## NbSe2Cl2, sheet, +2% uniaxial strain in its plane, at right angles to a shortest lattice vector, other dimensions held
GGA-PBEsol results
ionisation energy: 5.2 eV

## Cs3OsO4 (cesium osmium oxide) (I4/mmm, no. 139)
PET-OMat-S (machine-learned potential) results
volume per atom: 24 Å³/atom

## Ba2TiSnO6 (barium titanium tin oxide) (P4/mmm, no. 123), +0.75% uniaxial strain along [001]
r2SCAN meta-GGA results
strain energy E_s: 0.491 meV atom⁻¹
uniaxial stress (+ tensile, − compressive): 1.829 GPa

## ReNi7 (Fm-3m)
r2SCAN meta-GGA results
DOS within ~0.2 eV of E_F: 1.258 states/eV per atom
spin polarization around the Fermi energy: -24.23 %
maximum site-projected spin moment: 0.903 μB

## MgTe2O5 (C2/c, no. 15)
GGA-PBEsol results
calculated E_g^dir: 2.682 eV

## Zn4Pd2GaAl (P-6m2)
HSE06 hybrid DFT results
remark: doubtful: it includes the strain energy of another functional's geometry
ΔE_f: -0.5 eV per atom

## Mg4GaSn5 intermetallic (P4/mmm, no. 123), +3% uniaxial strain along [110]
r2SCAN meta-GGA results
volume per atom: 23 Å³/atom

## CsK5As2 (cesium potassium arsenide) (P3m1, no. 156)
PET-OMAD-S (machine-learned potential) results
C44: 6.14 GPa
Poisson's ratio (Voigt–Reuss–Hill average): 0.271
v_L (polycrystal): 2.945 km/s
polycrystalline shear wave velocity: 1.651 km/s
Debye temperature Θ_D from the average sound velocity: 162.6 K

## Mn2Fe3Ga3 intermetallic (Pmmm, no. 47)
r2SCAN meta-GGA results
volume per atom: 13 Å³/atom

## LuAuP2 (lutetium gold phosphide) (P4/nmm, no. 129)
HISS results
calculated band gap: 0.0 eV

## ScAg2SbS4 (P2/m, no. 10)
AK13 results
strong-absorption onset (α = 10 μm⁻¹): 1.766 eV
reflectivity R(λ = 589 nm): 41.37 %
refractive index at 589 nm: 3.934
extinction coefficient at 589 nm: 1.580
refractive index at 193 nm: 1.327
extinction coefficient at 193 nm: 1.444

## rhombohedral Al4C3 (R-3m)
SOGGA results
volume per atom: 11 Å³/atom
experiment: volume 11.42 Å³/atom (diffraction)

## AgRu7 intermetallic (Fm-3m, no. 225), on the lattice of AgAl7
GGA-PBEsol results
DOS within ~0.2 eV of E_F: 1.679 states/eV per atom

## GeIn4STe6 (P-3m1, no. 164)
DFT-LDA results
DOS within ~0.4 eV of E_F: 0.382 states/eV per atom

## BaAs (barium arsenide) (P-6m2, no. 187)
r2SCAN meta-GGA results
volume per atom: 37 Å³/atom

## Mn3Pd7 intermetallic (C2/m, no. 12), no spin
r2SCAN meta-GGA results
DOS within ~0.4 eV of E_F: 1.561 states/eV per atom

## WSe3 (P4/mbm)
rev-vdW-DF2 results
volume per atom: 35 Å³/atom

## Ta5Cu3 intermetallic (P4/mmm, no. 123)
PET-OMAD-S (machine-learned potential) results
G_H: 52.94 GPa
polycrystalline Young's modulus (Hill): 144.8 GPa
C11: 287.6 GPa
C12: 134.1 GPa
C13: 129.4 GPa
C33: 275.1 GPa

## HfZr3Co4Pt4In4 (P-43m), spins parallel
mBEEF results
remark: doubtful
volume per atom: 17 Å³/atom

## K2AgCl (Cmcm)
r2SCAN meta-GGA results
ΔE_f: -1.1 eV per atom

## La2RhGa4Ge2 (I4/mmm)
MACE-MPA-0 (machine-learned potential) results
K_0: 71 GPa

## MgZn4S4Se (Imm2, no. 44)
AM05 results
ΔE_f: -0.8 eV per atom

## Ge6S3Se2Te (Cm, no. 8)
PET-OMAD-S (machine-learned potential) results
ΔE_f: -0.2 eV per atom

## Ta5Mn4Ir intermetallic (P4/mmm, no. 123)
GGA-PBEsol results
remark: without LO-TO splitting
top zone-centre optical mode: 284 1/cm

## monoclinic AlNbO4, +1.6% uniaxial strain along [010]
r²SCAN+rVV10 results
remark: doubtful
electron effective mass: 1.32 m_0

## IrNi3Cu2 intermetallic (P-3m1, no. 164)
MVS results
total magnetic moment per atom: 0.6 μB per atom

## In3Al2P2As3 (Imm2, no. 44)
GGA-PBEsol results
hole effective mass (harmonic mean over directions): 0.140 m_0

## Cd2Hg2STe3 (R3m)
GGA-PBEsol results
ΔE_f: -0.3 eV per atom

## CuAlSTe (C2)
GGA-PBEsol results
remark: doubtful: it relaxed to a cell whose proportions differ from the given one's by over 8%
volume per atom: 22 Å³/atom

## CdHfN2 (cadmium hafnium nitride) (P3m1, no. 156)
DFT-LDA results
C13: 113.7 GPa
C33: 365.3 GPa
C44: 26.56 GPa
Poisson's ratio (Voigt–Reuss–Hill average): 0.351
v_L (polycrystal): 5.260 km/s
polycrystalline shear wave velocity: 2.521 km/s

## TiCoCuNi (F-43m)
revTPSS results
ΔE_f: -0.1 eV per atom

## Mg3Pd4Al intermetallic (I4/mmm, no. 139)
HSE06 hybrid DFT results
calculated band gap: 0.0 eV